First-principles data

Q: What does GGA-PBE give for Ag3CdNiSe4 (space group P-43m) (ferromagnetically ordered)?
A: The magnetic moment per atom is 0.12 μB/atom.

Experiment gives unstrained SnS2 (P-3m1) a highest zone-centre phonon of 339 cm⁻¹ (single crystal, room-temperature far-infrared reflectivity).
Task: estimate the PBE+D3(BJ) result for berndtite (SnS2) (space group P-3m1) ((0001) plane strained biaxially by -2.4%) (remark: without LO-TO splitting).
Answer: maximum zone-center phonon frequency (no LO-TO splitting) 352 cm⁻¹

Task: estimate the PET-OMAD-S (machine-learned potential) result for a sheet of ZrTe2 (-1.5% biaxial strain in its plane).
Answer: lowest optical phonon frequency at Γ (imaginary shown as negative) 98.27 cm⁻¹

Task: estimate the PBE+U result for Gd2Ru3Ge5 (space group Ibam).
Answer: magnetic moment per atom 0.00 μB/atom

Measurements on GeO2 (rutile, P42/mnm) find a band gap of 4.6 eV (single crystal, spectroscopic ellipsometry).
Task: estimate the HSE06@PBE result for GeO2 (space group P6322).
Answer: calculated E_gap 4.95 eV

Task: estimate the MACE-MPA-0 (machine-learned potential) result for LaNbO4 (space group P-4m2).
Answer: ΔE_f -2.93 eV per atom

Q: What does GGA-PBE give for Al2RuFeO6 (space group C2/m)?
A: The V/N is 12.1 A^3/atom.

Task: estimate the r²SCAN result for Hf2TiMoC4 (space group C2/m) (-1.5% [010] uniaxial strain, lateral dimensions fixed).
Answer: mean NN distance 2.204 Å, shortest Ti nearest-neighbour distance 2.186 Å and maximum first-shell bond length around titanium 2.208 Å

Q: What does PET-MAD-S 1.6 (machine-learned potential) give for GeZrO3 (space group I4/m) (under 0.5 GPa pressure)?
A: The V/N is 16.0 A^3/atom.

Q: What does GGA-PBEsol give for Mg2SiO4 (space group P-3m1)?
A: The hole effective mass m_h* harmonically averaged over directions is 3.080 mₑ.

Task: estimate the GGA-PBEsol result for CdHF (space group F-43m).
Answer: volumetric mass density 5.924 g/cm³, mean NN distance 2.293 Å, unit-cell parameter a 5.295 Å and average Cd-site bond length (8 nearest neighbors) 2.293 Å

Task: estimate the GGA-PBE result for Tb3Co6Sn5 (space group Immm).
Answer: V/N 18.5 A^3/atom

Task: estimate the GGA-PBE result for BaCaV2O6 (space group P4/mmm) (remark: doubtful).
Answer: magnetic moment per atom 0.07 μB/atom

Experiment gives unstrained CdS (F-43m) a = 5.832 Å (X-ray diffraction). Experiment gives unstrained CdS (cubic, F-43m) a density of 4.82 g/cm³.
Q: What does GGA-PBEsol give for zinc blende CdS ((111) plane strained biaxially by +0.75%)?
A: The unit-cell parameter a is 5.849 Å, the volumetric mass density is 4.797 g/cm³, the mean NN distance is 2.530 Å, the shortest S nearest-neighbour distance is 2.530 Å, the maximum first-shell bond length around sulfur is 2.534 Å and the lattice strain perpendicular to the (111) planes is -0.681 %.

Q: What does GGA-PBE give for OsCoSb4 (space group P2/m) ((001) plane strained biaxially by +2%, remaining dimensions unchanged)?
A: The calculated E_gap is 0.00 eV.

Task: estimate the vdW-DF-cx result for KSrHfBiO6 (space group F-43m) ((001) plane strained biaxially by +2.25%).
Answer: strain energy 14.55 meV per atom and mean in-plane stress σ_∥ (positive = tensile) 6.814 GPa

Q: What does MACE-MPA-0 (machine-learned potential) give for ScBa2TaO6 (space group Amm2)?
A: The compression modulus is 125 GPa.

As measured, Cu2SnS3 (Cc) has a volume of 20.06 Å³/atom (293 K, diffraction).
Q: What does GGA-PBE give for monoclinic Cu2SnS3?
A: The V/N is 20.7 A^3/atom.

Task: estimate the GGA-PBEsol result for Nb3Ta3Al2 (space group Pmm2).
Answer: V/N 17.1 A^3/atom

Q: What does GGA-PBEsol give for ordered Zr0.8Hf0.2O2 (space group R-3m) ((0001) plane strained biaxially by +2%)?
A: The calculated smallest direct gap is 3.671 eV.

Task: estimate the MACE-MPA-0 (machine-learned potential) result for tetragonal BaTiO3 (space group P4mm) (+1% biaxial strain in the (100) plane, other dimensions held).
Answer: strain energy 1.966 meV per atom and mean in-plane stress σ_∥ (positive = tensile) 2.264 GPa

Q: What does PBE+D3(BJ) give for TiMo2ReS8 (space group P3m1) (+3% biaxial strain in the (0001) plane)?
A: The V/N is 18.3 A^3/atom.

Q: What does GFN1-xTB (tight binding) give for Ga2AlAs3 (space group Imm2) ((001) plane strained biaxially by +1.5%) (remark: without LO-TO splitting)?
A: The maximum zone-center phonon frequency (no LO-TO splitting) is 314 cm⁻¹.

Q: What does mBJ give for ZrGeSi2O8 (space group Pm)?
A: The hole effective mass m_h* harmonically averaged over directions is 1.999 mₑ.